Calculated properties

When SnGeSe4 (P21/c) (-0.8% uniaxial strain along [010]) is calculated with GGA-PBEsol (remark: doubtful), the density of electronic states g(E) within roughly 0.4 eV on either side of the Fermi level is 0.232 states/eV per atom.

When TiNi (R-3m) (at 9 GPa) is calculated with WC, the density of electronic states g(E) within roughly 0.2 eV on either side of the Fermi level is 1.147 states/eV per atom and the ⟨vF⟩ is 3.155 10⁵ m/s.

We ran GGA-PBEsol on full-Heusler MnNi2Al (-3% uniaxial strain along [001]) and found that its density of electronic states g(E) within roughly 0.2 eV on either side of the Fermi level is 0.660 states/eV per atom, its ⟨vF⟩ is 4.249 10⁵ m/s, its spin polarization around the Fermi energy is -33.32 %, its largest local spin magnetic moment μ_spin is 3.181 Bohr magnetons, its strain-induced change in total energy is 1.607 meV atom⁻¹ and its uniaxial stress (tension positive) is -1.296 GPa.

We ran GLLB-SC on ordered W0.5Mo0.5Se2 (P-6m2) and found that its harmonic mean of the directional hole effective masses is 0.985 m₀.

When Mn3Ga (Fm-3m) (on the lattice of Mn3Si) is calculated with r2SCAN meta-GGA, the density of electronic states g(E) within roughly 0.2 eV on either side of the Fermi level is 0.713 states/eV per atom, the ⟨vF⟩ is 1.908 10⁵ m/s, the spin polarization around the Fermi energy is 56.12 % and the largest local spin magnetic moment μ_spin is 2.752 Bohr magnetons. When unstrained Mn3Ga (D0_22, I4/mmm) is measured, the ordered moment is 3.29 μB (for Mn, 2b site, total magnitude, tilted 21 deg from c-axis, neutron diffraction).

We ran PBE+D2 on ZnO (P4_2/mnm) (remark: doubtful: it includes the strain energy of another functional's geometry) and found that its total energy per atom referenced to the wurtzite (B4) structure is 47.25 meV atom⁻¹.

When TaNbO5 (Pmn21) (-0.75% biaxial strain in the (010) plane) is calculated with HSE06@PBE, the calculated smallest valence-to-conduction band gap at the same k-point is 4.779 eV.

We ran DFT-LDA on GeSiCSn (R3m) and found that its density of electronic states g(E) within roughly 0.2 eV on either side of the Fermi level is 0.218 states/eV per atom.

We ran rev-vdW-DF2 on TiPtS2Se2 (P-3m1) and found that its density of electronic states g(E) within roughly 0.2 eV on either side of the Fermi level is 0.188 states/eV per atom.

When ZnTe (F-43m) (+1.5% biaxial strain in the (110) plane) is calculated with HSE06@PBE, the calculated band gap is 2.00 eV. Experiment gives unstrained ZnTe (cubic, F-43m) a band gap of 2.25 eV (300 K).

When 1T-TiSe2 is calculated with rev-vdW-DF2, the bulk modulus B is 40 GPa.

We ran SCAN on LiSi (Immm) and found that its atomic volume is 19.0 Å³ per atom. Measurements on LiSi (I41/a) find a volume of 15.70 Å³/atom (293 K, diffraction).